When zircon-type LuPO4 (I41/amd) is calculated with vdW-DF2, the isotropic modulus of rigidity is 67.7 GPa, the aggregate Young's modulus is 175 GPa, the isotropic Poisson's ratio is 0.291, the C11 is 263 GPa, the C12 is 25.7 GPa and the C13 is 92.2 GPa. In experiments on it, the shear modulus is 73.3 GPa (Hill average of elastic constants measured by Brillouin scattering), the Young's modulus is 192.1 GPa (Hill average of elastic constants measured by Brillouin scattering), the Poisson's ratio is 0.31 (Hill average of elastic constants measured by Brillouin scattering), the C11 is 320 GPa (Brillouin scattering), the C12 is 36 GPa (Brillouin scattering) and the C13 is 115 GPa (Brillouin scattering).
When Au2Hf (#139) is calculated with revTPSS, the cell volume per atom is 17.9 Å³ per atom.